Within SG4, In2SeS in P4/mmm (1 + 1 superlattice) is found to have an electronic density of states near the Fermi level (within about 0.4 eV) of 0.428 states/eV per atom.

Sr3Ca3Sn2O in P3m1 (1 + 1 superlattice) was studied in r2SCAN meta-GGA, where its volume equals 29.4 Å³ per atom.

Within r2SCAN meta-GGA, a 2D sheet of Ti₂PSe₂ (two layers, turned 180°, Se over P) is found to have a calculated energy band gap of 0.00 eV.

Within DFT-LDA, Mn₂Co₄SiGe in No. 123 (1 + 1 superlattice) is found to have an enthalpy of formation of -0.33 eV atom⁻¹.

Within MS2, Cd₂MgSe₂Te in No. 44 is found to have an effective mass of electrons of 0.14 mₑ.

the Ba-Au-Al-Ga compound BaAu₂AlGa in No. 25 (1 + 1 superlattice) was studied in rSCAN, where its 193 nm refractive index equals 1.086 and its optical extinction coefficient at a wavelength of 193 nm equals 1.843.

the lithium iridium silicide LiIr₂Si in No. 225 was studied in HSE06 hybrid DFT, where its enthalpy of formation equals -0.85 eV atom⁻¹.

Within AM05, δ-AuSn in P63/mmc is found to have a volume of 22.4 Å³ per atom. Experimentally, it has a volume of 22.35 Å³/atom (diffraction).

Within HSE06 hybrid DFT, SnSiO₄ in No. 119 is found to have an effective mass of electrons of 0.33 mₑ.

Within PET-MAD-S 1.6 (machine-learned potential), the cesium silver copper telluride Cs₂AgCuTe₂ in No. 187 is found to have an enthalpy of formation of -0.74 eV atom⁻¹.

Within DFT (PBEsol), the Co-Pt-Pd-Cu compound Co₂PtPdCu₂ in No. 115 is found to have a net spin moment of 0.74 μB/atom.

Within DFT (PBEsol), TaTeSe₃ in No. 40 is found to have an enthalpy of formation of -0.48 eV atom⁻¹.

Within r2SCAN meta-GGA, the Pt-In compound Pt₅In in No. 65 (remark: doubtful: the average over energy may be far from the value at the Fermi level itself, and can even change the other way) is found to have an electronic density of states near the Fermi level (within about 0.4 eV) of 0.785 states/eV per atom.

Within DFT (PBEsol), the Ba-Ga-Al compound BaGa₃Al in No. 107 is found to have a volume of 22.3 Å³ per atom.

antiperovskite Ba₃SnO was studied in r2SCAN meta-GGA, where its volume equals 32.6 Å³ per atom. In experiments on Ba3SnO (Pm-3m), the volume is 32.34 Å³/atom (diffraction).

Within HSE06 hybrid DFT, Ga₄P₂AsSb in No. 82 is found to have a crystal density of 4.887 g/cm^3, an average nearest-neighbor distance ⟨dNN⟩ of 2.416 angstrom, a cell length a of 5.681 angstrom, a unit cell dimension c of 11.32 angstrom and an average distance from Ga to its 4 nearest neighbors of 2.460 angstrom.